Calculated properties

* KZnAs (space group P63/mmc): HSE06 with spin-orbit coupling calculated Eg 1.1 eV
* GaSnO(BO3) (space group Pnma): r²SCAN+rVV10 calculated Eg 3.3 eV
* Sr3SnI8 (space group R-3m): HSE06 hybrid DFT calculated Eg 2.5 eV
* RbCa2Ta3O10 (space group P4/mmm): DD-r²SCANH with spin-orbit coupling calculated Eg 4.8 eV
* TlF (space group Pbcm): HSE06 hybrid DFT calculated Eg 4.2 eV
* K2PdTe2 (space group Immm): HSE06 hybrid DFT calculated Eg 0.9 eV
* BPO4 (space group Cm): HSE06 hybrid DFT calculated Eg 8.4 eV
* RbTlCl2 (space group P4/mmm): HSE06 hybrid DFT calculated Eg 3.0 eV
* SnPO3F (space group R3): r2SCAN meta-GGA calculated Eg 4.6 eV
* Hg3SiSe2F6 (space group P-3m1): HSE06 hybrid DFT calculated Eg 4.0 eV
* KBaNbO4 (space group P4/nmm): DD-r²SCANH with spin-orbit coupling calculated Eg 4.0 eV
* ordered CuAs1.5P0.5 (space group P-1): DD-r²SCANH with spin-orbit coupling calculated Eg 1.0 eV
* Pd3Pb2S2 (space group I213): r2SCAN meta-GGA calculated Eg 0.0 eV
* SnF2 (space group Ama2): DD-r²SCANH with spin-orbit coupling calculated Eg 6.5 eV
* AgSnBSe4 (space group I-4): GW (G0W0@r²SCAN) calculated Eg 2.1 eV
* BaCu4As2 (space group R-3m): HSE06 hybrid DFT calculated Eg 0.0 eV
* CaBeB2O5 (space group C2): HSE06 hybrid DFT calculated Eg 7.2 eV
* LiCa2Zn2P3 (space group P63/mmc): HSE06 hybrid DFT calculated Eg 1.6 eV
* Pt2PbSb (space group P-6m2): r2SCAN meta-GGA calculated Eg 0.0 eV
* Cd3Zn2(PO4)2 (space group P21/c): r²SCAN+rVV10 calculated Eg 1.6 eV
* TlNb3S6 (space group P-62m): r2SCAN meta-GGA calculated Eg 0.0 eV
* Rb4Ba5W7O28 (space group P-4): r2SCAN meta-GGA calculated Eg 3.6 eV
* Tl4OCl2 (space group I-42m): r²SCAN+rVV10 calculated Eg 1.1 eV
* MgCu2Al (space group Fm-3m): r2SCAN meta-GGA calculated Eg 0.0 eV
* PbSn2I6 (space group R-3m): HSE06 hybrid DFT calculated Eg 2.5 eV
* MnNbO4 (space group I41md): HSE06 hybrid DFT calculated Eg 2.6 eV
* AgAuO3 (space group Cc): HSE06 hybrid DFT calculated Eg 1.7 eV
* BaSbO2I (space group Cmcm): r²SCAN+rVV10 calculated Eg 3.0 eV
* RbAcSiSe4 (space group P21/m): HSE06 hybrid DFT calculated Eg 3.1 eV
* CsZnBO3 (space group P213): HSE06 hybrid DFT calculated Eg 4.4 eV
* Mo2TeO8 (space group P-3m1): HSE06 hybrid DFT calculated Eg 3.5 eV
* In2S3 (space group P-3m1): optB86b-vdW calculated Eg 0.7 eV [experiment: In2S3 (beta, tetragonal, I41/amd): band gap = 2.0 eV (single crystal, optical absorption)]